DFT results

[r2SCAN with independent particles and HSE06's gap, at long wavelengths] PbTi2O6 (space group Pbcn), gap: HSE06, wavelength: 589, thickness: 500: static refractive index in the independent-particle approximation = 2.391, independent-particle birefringence Δn in the long-wavelength limit = 0.109
[DFT-r2SCAN] Hf2NbC (space group R-3m), (10-17) surface (remark: perhaps lowered by a distortion): surface energy = 1.76 J m⁻²
[r2SCAN+rVV10] Zr3SiO8 (space group I-42m): ΔE_f = -3.60 eV atom⁻¹
[DFT-HSE06] orthorhombic chromium vanadate: computed band gap E_g = 3.74 eV; vs measured: band gap = 2.62 eV (orthorhombic CrVO4-type (phase III), powder, 300 K, optical absorption)
[r2SCAN+rVV10] KCu2NbSe4 (space group Ama2): computed lowest direct bandgap = 1.62 eV
[DFT-HSE06] MgAlCrS4 (space group Pnma): computed lowest direct bandgap = 2.73 eV
[r2SCAN+rVV10, from the Fermi surface] Sr2SnBi2 (space group Immm): ⟨ħω_p⟩ = 3.99 eV
[r2SCAN+rVV10] copper(I) sulfate (Cu2SO4) (space group Fddd): ΔE_f = -1.00 eV atom⁻¹; vs measured: formation enthalpy = -179.6 kcal/mol, or -1.113 eV/atom (298 K)
[DFT-r2SCAN] K2Zn3S4 (space group Ibam): net magnetic moment μ = 0.00 μ_B/atom
[r2SCAN+rVV10] AgZnInSe3 (space group Cm): band strength A of the most intense infrared absorption = 237 km/mol per formula unit, volume-normalised total infrared band strength = 6.08 km/mol per Å³, strongest IR peak intensity normalized to the sum of all IR intensities = 25 %, highest Γ-point phonon frequency without LO–TO splitting = 234 cm^-1
[DFT-HSE06] CaTi2SnO6 (space group Amm2): computed lowest direct bandgap = 2.78 eV, computed fundamental gap including spin–orbit effects = 2.78 eV
[DFT-r2SCAN] YAu6Si2 (space group P4/mmm): ΔE_f = -0.36 eV atom⁻¹
[r2SCAN+U] Na4Ni3Sb2O10(010) (space group C2/m): surface energy = 1.03 J m⁻²
[DFT-HSE06] Na2Zn2O3 (space group P2_1/c): ΔE_f = -1.46 eV atom⁻¹
[full matrix elements in PBEsol, on HSE06's bands] ErZnAsO (space group P4/nmm): μ_n computed using full matrix elements = 140 cm² V⁻¹ s⁻¹
[DFT-r2SCAN] ScNb2O6 (space group P2_1/c), temperature: 300, grain: 50: r2SCAN BTE lattice thermal conductivity along c at 300 K = 3.59 W/(m K), bulk-normalised phonon thermal conductivity κ_ph/κ_ph,bulk at grain size d = 50 nm and T = 300 K (r2SCAN) = 74.1 %
[DFT-r2SCAN] BaPd2SbAs (space group I4/mmm): density = 7.88 g/cm³, ΔE vs. competing phases = 1 meV atom⁻¹, atomisation energy per atom = 3.99 eV atom⁻¹, D(E_F) = 0.39 per eV per atom
[DFT-r2SCAN] AgCu2PS4 (space group Pmn2_1): average volume per atom = 18.5 Å^3/atom
[DD-RSH-CAM with spin-orbit coupling] MgZn2Te3 (space group Cc): computed smallest vertical gap relative to the band gap E_g, both from DD-RSH-CAM = 0.00 eV
[DFT-r2SCAN] Sr4Ti5Si4O22 (space group C2/m): bulk modulus = 141 GPa
[r2SCAN+rVV10] Ba3ThS7 (space group Imm2): maximum directional lattice thermal conductivity at 300 K from the Boltzmann transport equation with r2SCAN = 3.29 W/(m K)
[MPB, on r2SCAN with the gap of HSE06] LaWBO6 (space group P2_1): shortest wavelength with anomalous dispersion in a waveguide = 598 nm
[DFT-r2SCAN] DyMnFe (space group Imma): average volume per atom = 17.8 Å^3/atom
[DFT-r2SCAN] AlTi2O5 (space group Cmcm), (023) surface: surface energy = 0.92 J m⁻²
[DFT-r2SCAN] Y3VO6(221) (space group Cmc2_1): surface energy = 1.05 J m⁻²
[DFT-r2SCAN] tetragonal yttrium disilicide: net magnetic moment μ = 0.00 μ_B/atom
[DFT-HSE06] CaNdMgTaO6 (space group Pc) (remark: 4f levels left out): computed lowest direct bandgap = 6.04 eV
[r2SCAN+rVV10] BaZn2O3(011) (space group Immm) (remark: may be polar): surface energy = 2.25 J m⁻²
[DFT-r2SCAN] NaNiIO6 (space group P312): net magnetic moment μ = 0.00 μ_B/atom
[DFT-r2SCAN] Cu7Al (space group Fm-3m): ΔE_f = -0.09 eV atom⁻¹
[DFT-r2SCAN] Sr3Mg2O5 (space group Immm): ΔE_f = -2.73 eV atom⁻¹
[DFT-r2SCAN] Cr3B2 (space group P4/mbm): ΔE_f = -0.30 eV atom⁻¹